Crystal  Space group  Case  Functional  Remark  Result  measured
rhombohedral Sn$_4$CdS$_5$  No. 166  -  MACE-MPA-0 (machine-learned potential)  -  volume per atom 24 Å3/atom  -
orthorhombic ordered AlP$_{0.25}$As$_{0.75}$  No. 25  -  DFT-PBEsol  -  CBM effective mass 0.30 mₑ  -
tetragonal ZnAgAu$_2$Ti$_2$Mg$_2$  No. 115  -  r2SCAN+SOC  -  heat of formation -0.3 eV atom⁻¹  -
Na2MgZnSTe2  Cm  -  DFT-PBEsol  -  Debye temperature derived from elastic moduli 178.7 K  -
monoclinic BaHBrCl  No. 6  under biaxial strain of -0.5% in the (001) plane  r2SCAN+D4  -  lowest zone-centre optic mode frequency (negative when imaginary) 47.72 1/cm; average ε$_∞$ 3.019; directionally averaged long-wavelength refractive index 1.738  -
LaAg2Al2  I4/mmm  +1.5% biaxial strain in the (110) plane, other dimensions held  PET-MAD-S 1.6 (machine-learned potential)  doubtful: it relaxed to a cell whose proportions differ from the given one's by over 8%  lowest zone-centre optic mode frequency (negative when imaginary) 77.96 1/cm  -
rhombohedral BiSrO$_3$  No. 146  -  DFT-PBEsol  -  ε$_s$ 19  -
orthorhombic AlZn$_2$Au$_3$  No. 65  -  DFT-r2SCAN  -  lattice parameter along the a axis 4.493 Å; lattice constant b 13.51 Å; unit-cell parameter c 3.113 Å; volumetric mass density 13.16 g/cm³; ⟨d$_{NN}$⟩ 2.711 Å; min. Au–1NN distance 2.688 Å  -
rhombohedral AlScBi$_2$O$_6$  No. 146  -  DFT (LDA)  -  largest normal-mode wavenumber at the simulation cell's Brillouin-zone center 709.9 1/cm; mixing energy relative to BiAlO$_3$ and BiScO$_3$ in the R3c structure 3.293 meV per atom  -
rhombohedral Cd$_3$BeTeSe$_3$  No. 160  -  DFT-PBEsol  -  volume per atom 26 Å3/atom  -
rhombohedral ZrLaAs$_2$  No. 166  -  DFT-r2SCAN  -  volumetric mass density 6.480 g/cm³; ⟨d$_{NN}$⟩ 2.844 Å; lattice parameter along the a axis 4.067 Å; unit-cell parameter c 20.39 Å; mean bond length between the Zr site and its 6 nearest neighbours 2.784 Å  -
tetragonal SnZnCu$_2$S$_4$  No. 112  -  r2SCAN+SOC  -  calculated band gap 0.4 eV  -
triclinic VBiPbO$_5$  No. 2  -  DFT-r2SCAN  -  lattice constant b 7.132 Å; unit-cell parameter c 7.186 Å; volumetric mass density 7.043 g/cm³; ⟨d$_{NN}$⟩ 1.899 Å; min. O–1NN distance 1.686 Å; d$_{max}$ from O to its first coordination shell 2.254 Å  a = 5.609, b = 7.111, c = 7.298 Å (298 K, X-ray and neutron diffraction, on the paper's own axes)
tetragonal Au$_2$MgSc  No. 123  -  DFT-HSE06  doubtful  average Fermi velocity 8.061 10⁵ m/s  -
orthorhombic TiHf$_4$Sc  No. 38  under biaxial strain of -2.4% in the (100) plane  TM  -  density of states N(E) averaged over approximately E$_F$ ± 0.2 eV 0.716 states/eV per atom; E$_{strain}$ 16.95 meV per atom; ⟨σ$_∥$⟩ (tension positive) -5.260 GPa  -
orthorhombic AlCuPt  No. 44  -  DFT-PBEsol  -  calculated band gap 0.0 eV  -
triclinic ordered CdGe$_{0.5}$Si$_{0.5}$As$_{1.5}$P$_{0.5}$  No. 1  -  DFT-r2SCAN  doubtful  average ε$_∞$ 12.02; directionally averaged long-wavelength refractive index 3.467  -
hexagonal In$_2$Pt$_3$Sr  No. 191  at the lattice parameters of SrPt$_3$Al$_2$  HISS  doubtful  density of states N(E) averaged over approximately E$_F$ ± 0.2 eV 0.253 states/eV per atom  -
MgGeO3  R32  -  PET-OMAD-S (machine-learned potential)  without LO-TO splitting  top zone-centre optical mode 706 1/cm  MgGeO3 (R-3): highest zone-centre phonon = 719 cm⁻¹ (powder, 293 K, Raman spectroscopy)
tetragonal YPO$_2$F$_2$  No. 115  -  DFT (LDA)  -  density of states N(E) averaged over approximately E$_F$ ± 0.2 eV 0.119 states/eV per atom  -
CdHg2Zn2Te5  R3m  -  DFT-r2SCAN  -  hole effective mass m$_h$* harmonically averaged over directions 0.108 mₑ  -
rhombohedral Al$_3$CoTi$_2$  No. 166  P = 4 GPa  DFT-HSE06  without LO-TO splitting  top zone-centre optical mode 566 1/cm  -
orthorhombic InAgPdPt  No. 47  -  DFT-r2SCAN  -  volume per atom 17 Å3/atom  -
trigonal CuAu$_2$Pt$_3$  No. 164  uniaxial strain ε = -1.5% along [1$\bar{1}$00]  r2SCAN+SOC  -  density of states N(E) averaged over approximately E$_F$ ± 0.2 eV 0.486 states/eV per atom  -
orthorhombic AlAuZr  No. 38  -  r2SCAN+D3(BJ)  -  density of states N(E) averaged over approximately E$_F$ ± 0.4 eV 0.555 states/eV per atom  -
tetragonal AuPd$_3$Ca$_8$  No. 89  -  DFT-r2SCAN  -  heat of formation -0.5 eV atom⁻¹  -
tetragonal InAuAgBS$_4$  No. 82  -  GAM  -  hole effective mass m$_h$* harmonically averaged over directions 0.965 mₑ  -
monoclinic TiHf$_2$Te$_6$  No. 12  -  r2SCAN+rVV10  -  heat of formation -0.9 eV atom⁻¹  -
orthorhombic SnAlAgSc  No. 47  at the lattice parameters of ScAgGaSn  DFT-HSE06  -  lowest zone-centre optic mode frequency (negative when imaginary) 58.29 1/cm  -
rhombohedral ordered Cd$_{0.5}$Zn$_{0.5}$S  No. 160  -  r2SCAN0  -  calculated direct band gap 3.396 eV  -
rhombohedral AlB$_3$As$_4$  No. 160  P = 20 GPa  GFN1-xTB (tight binding)  -  calculated band gap 0.0 eV  -
trigonal ordered Hf$_{0.5}$Zr$_{0.5}$SeTe  No. 164  under biaxial strain of -0.5% in the (0001) plane  HSE12  -  density of states N(E) averaged over approximately E$_F$ ± 0.2 eV 0.141 states/eV per atom  -